DFT results

DFT-r2SCAN predicts that the Ru-Pt-Pd-Ni compound Ru₂PtPdNi₄ (space group Pmm2) (-2% biaxial strain in the (010) plane) has an a-axis lattice constant of 3.608 Å, a b-axis length of 3.835 Å, a c of 7.111 Å, a calculated density of 12.46 g/cc, an average distance from each atom to its closest neighbor of 2.485 Å and a minimum distance from Ni to its nearest neighbors of 2.425 Å. DFT-r2SCAN gives Te₂SeSO₈ (space group Cm) (+0.5% uniaxial strain along [010]) an a-axis lattice constant of 13.02 Å, a b-axis length of 6.694 Å, a c of 4.429 Å, a calculated density of 4.476 g/cc, an average distance from each atom to its closest neighbor of 1.718 Å and a minimum distance from O to its nearest neighbors of 1.517 Å. DFT-HSE06 predicts that Ga₂ZnSeTe₃ (space group P1) (P1 order with 50% unlike pairs) has an a-axis lattice constant of 5.921 Å, a b-axis length of 5.943 Å, a c of 7.134 Å, a calculated density of 5.406 g/cc and an average distance from each atom to its closest neighbor of 2.533 Å. r²SCAN+D3(BJ) gives CuClI (space group P-1) (+0.75% uniaxial strain along [100]) an a-axis lattice constant of 4.130 Å, a b-axis length of 6.435 Å, a c of 6.699 Å, a calculated density of 4.841 g/cc, an average distance from each atom to its closest neighbor of 2.371 Å and a minimum distance from Cl to its nearest neighbors of 2.279 Å. r²SCAN+D3(BJ) predicts that C₄S₆ (space group P2₁/c) (at 1.5 GPa) has an a-axis lattice constant of 7.198 Å, a b-axis length of 10.30 Å, a c of 9.629 Å, a calculated density of 2.334 g/cc, an average distance from each atom to its closest neighbor of 1.601 Å and a minimum distance from C to its nearest neighbors of 1.376 Å. DFT-PBEsol predicts that WCrNi6 (space group Pmm2) (+1% uniaxial strain along [010]) has an a-axis lattice constant of 4.099 Å, a b-axis length of 4.997 Å, a c of 4.334 Å, a calculated density of 11.00 g/cc, an average distance from each atom to its closest neighbor of 2.460 Å and a minimum distance from Cr to its nearest neighbors of 2.467 Å. DFT-HSE06 gives Mg2PN3 (space group Cmc21) (-0.75% uniaxial strain along [001]) an a-axis lattice constant of 9.716 Å, a b-axis length of 5.655 Å, a c of 4.657 Å, a calculated density of 3.156 g/cc, an average distance from each atom to its closest neighbor of 1.775 Å and a minimum distance from Mg to its nearest neighbors of 2.071 Å. Experiment gives Mg2PN3 (Cmc21) a = 9.705 Å (powder X-ray diffraction, on the paper's own axes). r²SCAN+D3(BJ) gives Sn₃TiSSe₇ (space group P3m1) (at 3 GPa) an a-axis lattice constant of 3.699 Å, a c of 23.29 Å, a calculated density of 5.950 g/cc, an average distance from each atom to its closest neighbor of 2.629 Å, a minimum distance from Sn to its nearest neighbors of 2.576 Å and a longest Sn–X distance (X = first-shell neighbor) of 2.669 Å. DFT-r2SCAN predicts that scandium titanium nitride (ScTi₅N₆) (space group C2/m) (at 4 GPa) has an a-axis lattice constant of 5.218 Å, a b-axis length of 9.033 Å, a c of 5.217 Å, a calculated density of 5.276 g/cc and an average distance from each atom to its closest neighbor of 2.107 Å. DFT-PBEsol predicts that the Ti-V-Pd compound TiVPd₄ (space group C2/m) has an a-axis lattice constant of 4.639 Å, a b-axis length of 8.318 Å, a c of 4.639 Å, a calculated density of 10.17 g/cc, an average distance from each atom to its closest neighbor of 2.682 Å and a conventional-cell β of 106.9 degrees. r²SCAN+D3(BJ) predicts that C10H12N2O4 (space group P-1) has an a-axis lattice constant of 4.880 Å, a b-axis length of 6.258 Å, a calculated density of 1.556 g/cc and an average distance from each atom to its closest neighbor of 1.132 Å. When it is measured, a = 4.954, b = 6.419, c = 8.418 Å (single crystal, 294 K, single-crystal X-ray diffraction, on the paper's own axes). DFT-PBEsol predicts that the Mn-Pt compound MnPt₇ (space group I4/mmm) has an a-axis lattice constant of 5.532 Å, a c of 7.744 Å, a calculated density of 19.90 g/cc and an average distance from each atom to its closest neighbor of 2.752 Å. DFT-r2SCAN predicts that alpha-Cr has an a-axis lattice constant of 2.819 Å, a calculated density of 7.705 g/cc, an average distance from each atom to its closest neighbor of 2.442 Å and a shortest Cr–X distance (X any atom) of 2.442 Å. Measurements on it find a = 2.885 Å (annealed, X-ray diffraction) and a density of 7.19 g/cm³ (wrought metal). DFT-r2SCAN gives the Nb-Ni compound NbNi₂ (space group Fd3̄m) an a-axis lattice constant of 6.730 Å, a calculated density of 9.164 g/cc and an average distance from each atom to its closest neighbor of 2.516 Å. DFT-r2SCAN gives the Ca-In compound Ca₂In (space group Pnma) (+1% biaxial strain in the (001) plane) an a-axis lattice constant of 7.324 Å, a b-axis length of 5.423 Å, a c of 9.882 Å, a calculated density of 3.299 g/cc, an average distance from each atom to its closest neighbor of 3.272 Å and a minimum distance from Ca to its nearest neighbors of 3.215 Å. In the lab, Ca2In (Pnma) shows a = 7.275, b = 5.371, c = 9.99 Å (diffraction, on the paper's own axes). DFT-HSE06 gives SnAgFrCl₂F₄ (space group C2) (-0.8% biaxial strain in the (001) plane) an a-axis lattice constant of 6.608 Å, a b-axis length of 10.66 Å, a c of 6.856 Å, a calculated density of 4.159 g/cc, an average distance from each atom to its closest neighbor of 2.269 Å and a minimum distance from Cl to its nearest neighbors of 2.441 Å. DFT-PBEsol predicts that magnesium germanide (Mg₂Ge₃) (space group C2/m) has an a-axis lattice constant of 4.918 Å, a b-axis length of 4.921 Å, a c of 8.204 Å, a calculated density of 4.668 g/cc, an average distance from each atom to its closest neighbor of 2.845 Å and a conventional-cell β of 107.2 degrees. r²SCAN+D3(BJ) gives C₁₆H₄I₄N₄ (space group P1̄) (at 1.5 GPa) an a-axis lattice constant of 5.764 Å, a b-axis length of 6.348 Å, a c of 11.14 Å, a calculated density of 3.265 g/cc and an average distance from each atom to its closest neighbor of 1.371 Å. r²SCAN+D3(BJ) predicts that Sn4S5Te3 (space group P3m1) has an a-axis lattice constant of 3.819 Å, a c of 24.96 Å, a calculated density of 5.359 g/cc, an average distance from each atom to its closest neighbor of 2.706 Å, a minimum distance from Sn to its nearest neighbors of 2.610 Å and a longest Sn–X distance (X = first-shell neighbor) of 2.894 Å. DFT-r2SCAN gives niobium vanadium boride (NbV₇B₈) (space group C2) (+2% biaxial strain in the (001) plane) an a-axis lattice constant of 4.361 Å, a b-axis length of 16.61 Å, a c of 4.250 Å, a calculated density of 5.782 g/cc, an average distance from each atom to its closest neighbor of 2.031 Å and a minimum distance from Nb to its nearest neighbors of 2.280 Å. r²SCAN+D3(BJ) gives Mo₃S₂Se₄ (space group Cm) (+2.25% biaxial strain in the (001) plane) an a-axis lattice constant of 13.17 Å, a b-axis length of 3.333 Å, a c of 9.899 Å, a calculated density of 6.073 g/cc, an average distance from each atom to its closest neighbor of 2.454 Å and a minimum distance from Se to its nearest neighbors of 2.515 Å. DFT-PBEsol predicts that AuCu3-type Sn₃U (remark: not the ground state) has an a-axis lattice constant of 4.542 Å, a calculated density of 10.53 g/cc and an average distance from each atom to its closest neighbor of 3.212 Å. Experimentally, it has a = 4.626 Å (Cu3Au type, 298 K, X-ray diffraction) and a density of 9.95 g/cm³ (L12). DFT-r2SCAN gives GaY₃Se₄S₂ (space group P1) (+3.6% biaxial strain in the (001) plane) an a-axis lattice constant of 6.894 Å, a b-axis length of 9.059 Å, a c of 8.573 Å, a calculated density of 4.561 g/cc, an average distance from each atom to its closest neighbor of 2.570 Å and a minimum distance from Ga to its nearest neighbors of 2.304 Å. DFT-r2SCAN predicts that the Ta-Ir-Al compound TaIr₃Al₂ (space group P4/mmm) (at 10 GPa) has an a-axis lattice constant of 2.884 Å, a c of 9.890 Å, a calculated density of 16.38 g/cc, an average distance from each atom to its closest neighbor of 2.585 Å, a minimum distance from Al to its nearest neighbors of 2.544 Å and a longest Al–X distance (X = first-shell neighbor) of 2.553 Å. DFT-r2SCAN gives the Ta-Au-Al compound Ta₂AuAl (space group I4/mmm) an a-axis lattice constant of 3.913 Å, a c of 8.767 Å, a calculated density of 14.50 g/cc and an average distance from each atom to its closest neighbor of 2.767 Å. DFT-r2SCAN gives B₂Al₅P₇ (space group R3m) (at 8 GPa) an a-axis lattice constant of 3.590 Å, a c of 63.15 Å, a calculated density of 2.638 g/cc, an average distance from each atom to its closest neighbor of 2.154 Å, a minimum distance from P to its nearest neighbors of 1.944 Å and a longest P–X distance (X = first-shell neighbor) of 2.314 Å. DFT-r2SCAN gives platinum palladium arsenide (PtPd₅As) (space group P4/mmm) (-0.75% biaxial strain in the (001) plane) an a-axis lattice constant of 3.930 Å, a c of 7.076 Å, a calculated density of 12.19 g/cc, an average distance from each atom to its closest neighbor of 2.562 Å, a minimum distance from As to its nearest neighbors of 2.476 Å and a longest As–X distance (X = first-shell neighbor) of 2.476 Å. DFT-r2SCAN gives AlCdZnRh₄Ti (space group P4mm) (+3% uniaxial strain along [001]) an a-axis lattice constant of 4.258 Å, a c of 12.74 Å, a calculated density of 9.551 g/cc, an average distance from each atom to its closest neighbor of 2.638 Å, a minimum distance from Ti to its nearest neighbors of 2.623 Å and a longest Ti–X distance (X = first-shell neighbor) of 3.308 Å. r²SCAN+D3(BJ) gives C₄H₉Cl₂F₃O₃PTeSb (space group P2₁/c) (remark: doubtful: two programs disagree under rVV10) an a-axis lattice constant of 11.55 Å and a b-axis length of 10.18 Å. DFT-PBEsol predicts that TbCuAs2 (space group P4/nmm) (+0.75% biaxial strain in the (001) plane) has an a-axis lattice constant of 3.911 Å, a c of 9.449 Å, a calculated density of 8.557 g/cc, an average distance from each atom to its closest neighbor of 2.661 Å, a minimum distance from Tb to its nearest neighbors of 2.923 Å and a longest Tb–X distance (X = first-shell neighbor) of 3.148 Å. In experiments on unstrained TbCuAs2 (P4/nmm), a = 3.901 Å (powder X-ray diffraction). DFT-r2SCAN gives RbAlSe2O8 (space group P-3m1) (at 8 GPa) an a-axis lattice constant of 5.174 Å, a c of 6.926 Å, a calculated density of 4.120 g/cc, an average distance from each atom to its closest neighbor of 1.735 Å, a minimum distance from O to its nearest neighbors of 1.614 Å and a longest O–X distance (X = first-shell neighbor) of 1.627 Å. DFT-PBEsol gives the Co-Pt-Ni compound Co₂Pt₅Ni₃ (space group C2/m) (-0.8% biaxial strain in the (001) plane) an a-axis lattice constant of 8.080 Å, a b-axis length of 3.750 Å, a c of 8.436 Å, a calculated density of 16.50 g/cc, an average distance from each atom to its closest neighbor of 2.589 Å and a minimum distance from Pt to its nearest neighbors of 2.587 Å.